First-principles data

r2SCAN meta-GGA run on TiZnAl (space group P-6m2) finished: near-Fermi-level density of states (DOS, window half-width ≈ 0.2 eV) = 0.418 states/eV per atom, Fermi-surface average of vF = 3.779 10⁵ m/s, directionally averaged bare plasma frequency = 3.368 eV, ab-plane unscreened plasma frequency = 2.094 eV, ħω_p,c = 5.027 eV, direction-averaged resistivity scaling figure of merit (ρ0λ) = 18.65 10⁻¹⁶ Ω m²
LAK run on WCo (space group P4/mmm) finished: near-Fermi-level density of states (DOS, window half-width ≈ 0.2 eV) = 0.470 states/eV per atom, Fermi-surface average of vF = 6.324 10⁵ m/s
BLYP run on ScAuCu (space group Cmcm) finished: near-Fermi-level density of states (DOS, window half-width ≈ 0.2 eV) = 0.540 states/eV per atom
DFT (PBEsol) run on PdF3 (space group R-3c) finished: near-Fermi-level density of states (DOS, window half-width ≈ 0.2 eV) = 0.705 states/eV per atom
LDA (VWN) run on TaMoCo6 (space group P-6m2) finished: near-Fermi-level density of states (DOS, window half-width ≈ 0.2 eV) = 1.024 states/eV per atom
revTPSS run on RhPtSi (space group F-43m) finished: near-Fermi-level density of states (DOS, window half-width ≈ 0.2 eV) = 0.318 states/eV per atom, Fermi-surface average of vF = 9.158 10⁵ m/s
rMS-RPBEl run on WPd2Ag (space group P4/mmm) finished: near-Fermi-level density of states (DOS, window half-width ≈ 0.2 eV) = 0.439 states/eV per atom, Fermi-surface average of vF = 5.825 10⁵ m/s
vdW-DF-cx run on Co4Ti3Al (space group Im-3m) finished: near-Fermi-level density of states (DOS, window half-width ≈ 0.2 eV) = 0.917 states/eV per atom, spin polarization near the Fermi level = 22.09 %, maximum local spin moment = 0.505 μ_B
DFT (PBEsol) run on AgSnF6 (space group P-1), +3% biaxial strain in the (001) plane finished: near-Fermi-level density of states (DOS, window half-width ≈ 0.2 eV) = 0.588 states/eV per atom, E(ε) − E(0) = 0.847 meV/atom, ⟨σ∥⟩ (tension positive) = 0.289 GPa
MS-B86bl run on ordered Ge0.25Si0.75 (space group Cc), -3% uniaxial strain along [100] finished: near-Fermi-level density of states (DOS, window half-width ≈ 0.2 eV) = 0.083 states/eV per atom
DFT-LDA run on Ta2AlCo5 (space group C222) finished: near-Fermi-level density of states (DOS, window half-width ≈ 0.2 eV) = 1.021 states/eV per atom, spin polarization near the Fermi level = -20.77 %, maximum local spin moment = 0.795 μ_B
r2SCAN meta-GGA run on NbPdSi (space group P63/mmc) finished: near-Fermi-level density of states (DOS, window half-width ≈ 0.2 eV) = 0.474 states/eV per atom, directionally averaged bare plasma frequency = 3.239 eV, ab-plane unscreened plasma frequency = 3.103 eV, ħω_p,c = 3.495 eV, direction-averaged resistivity scaling figure of merit (ρ0λ) = 18.44 10⁻¹⁶ Ω m², ρ0λ within the basal plane = 20.23 10⁻¹⁶ Ω m²
r2SCAN meta-GGA run on B1 TiC, +1.5% uniaxial strain along [001] finished: near-Fermi-level density of states (DOS, window half-width ≈ 0.2 eV) = 0.128 states/eV per atom, directionally averaged bare plasma frequency = 3.815 eV, ab-plane unscreened plasma frequency = 3.807 eV, ħω_p,c = 3.830 eV, direction-averaged resistivity scaling figure of merit (ρ0λ) = 23.27 10⁻¹⁶ Ω m², ρ0λ within the basal plane = 23.29 10⁻¹⁶ Ω m²
TM run on Mn2N (space group P63/mmc), at 4 GPa finished: near-Fermi-level density of states (DOS, window half-width ≈ 0.2 eV) = 0.881 states/eV per atom
LAK run on Mo, -3% uniaxial strain along [001] finished: near-Fermi-level density of states (DOS, window half-width ≈ 0.2 eV) = 0.553 states/eV per atom, Fermi-surface average of vF = 8.188 10⁵ m/s, directionally averaged bare plasma frequency = 8.238 eV, ab-plane unscreened plasma frequency = 8.175 eV, ħω_p,c = 8.363 eV, direction-averaged resistivity scaling figure of merit (ρ0λ) = 6.698 10⁻¹⁶ Ω m²; vs experiment: Mo (Im-3m): product of resistivity and mean free path = 7.7 10⁻¹⁶ Ω m² (film, 295 K, by Fuchs' model, Fuchs-Sondheimer fit of resistivity against thickness); unstrained Mo (Im-3m): plasma energy = 7.2 eV (295 K, Drude fit), plasma energy = 5.78 eV (from infrared Drude fit, optical)
HSE06 hybrid DFT run on RuNbCN (space group Amm2), on the lattice of RuMoCN finished: near-Fermi-level density of states (DOS, window half-width ≈ 0.2 eV) = 0.388 states/eV per atom
MS-PBEl run on Co2AlSi2 (space group P-3m1), +1% biaxial strain in the (0001) plane finished: near-Fermi-level density of states (DOS, window half-width ≈ 0.2 eV) = 0.307 states/eV per atom, E(ε) − E(0) = 2.611 meV/atom, ⟨σ∥⟩ (tension positive) = 3.631 GPa
LAK run on ordered HfSi1.5Ge0.5C2 (space group R3m), at 6 GPa finished: near-Fermi-level density of states (DOS, window half-width ≈ 0.2 eV) = 0.272 states/eV per atom
r2SCAN meta-GGA run on CaPdGa6 (space group P4/mmm) finished: near-Fermi-level density of states (DOS, window half-width ≈ 0.2 eV) = 0.242 states/eV per atom
HSE06 hybrid DFT run on Mg2ScZrAu2Ag2 (space group P-4m2) finished: near-Fermi-level density of states (DOS, window half-width ≈ 0.2 eV) = 0.514 states/eV per atom
PBEsol+SOC run on V7Pt (space group I4/mmm) finished: near-Fermi-level density of states (DOS, window half-width ≈ 0.2 eV) = 0.750 states/eV per atom
DFT-LDA run on VMn2 (space group C2/m) (remark: doubtful) finished: near-Fermi-level density of states (DOS, window half-width ≈ 0.2 eV) = 1.483 states/eV per atom, spin polarization near the Fermi level = 44.77 %, maximum local spin moment = 1.462 μ_B
OFR2 run on InGa2N2As (space group P3m1) finished: near-Fermi-level density of states (DOS, window half-width ≈ 0.2 eV) = 0.093 states/eV per atom
r²SCAN-L run on ScCoRhSi2 (space group I-4m2) finished: near-Fermi-level density of states (DOS, window half-width ≈ 0.2 eV) = 0.474 states/eV per atom
HISS run on ordered TiMoGe0.5Si0.5 (space group P4mm), on the lattice of Ti2V2GeSi finished: near-Fermi-level density of states (DOS, window half-width ≈ 0.2 eV) = 0.372 states/eV per atom
DFT (PBEsol) run on ScHfSnN (space group P-3m1) finished: near-Fermi-level density of states (DOS, window half-width ≈ 0.2 eV) = 0.314 states/eV per atom, VRH shear modulus G = 87.35 GPa, VRH Young's modulus = 216.8 GPa, stiffness matrix element C11 = 254.7 GPa, stiffness matrix element C12 = 81.30 GPa, stiffness matrix element C13 = 81.67 GPa
HSE12s run on Zr4AgGa (space group I422) finished: near-Fermi-level density of states (DOS, window half-width ≈ 0.2 eV) = 0.864 states/eV per atom
HSE06 hybrid DFT run on Cu5Ge (space group R32), +0.8% biaxial strain in the (0001) plane finished: near-Fermi-level density of states (DOS, window half-width ≈ 0.2 eV) = 0.237 states/eV per atom, E(ε) − E(0) = 1.313 meV/atom, ⟨σ∥⟩ (tension positive) = 1.960 GPa
BEEF-vdW run on Ru2Ge (space group Fm-3m) finished: near-Fermi-level density of states (DOS, window half-width ≈ 0.2 eV) = 1.444 states/eV per atom, Fermi-surface average of vF = 4.075 10⁵ m/s
OFR2 run on Sr2Pt2Al (space group Immm), on the lattice of Sr2Pt2Sn finished: near-Fermi-level density of states (DOS, window half-width ≈ 0.2 eV) = 0.448 states/eV per atom
DFT-LDA run on ordered Ta0.5Nb0.5Mo (space group P4/mmm) finished: near-Fermi-level density of states (DOS, window half-width ≈ 0.2 eV) = 0.574 states/eV per atom, Fermi-surface average of vF = 7.655 10⁵ m/s
r²SCAN+rVV10+SOC run on BaMgAg (space group P4/nmm) finished: near-Fermi-level density of states (DOS, window half-width ≈ 0.2 eV) = 0.788 states/eV per atom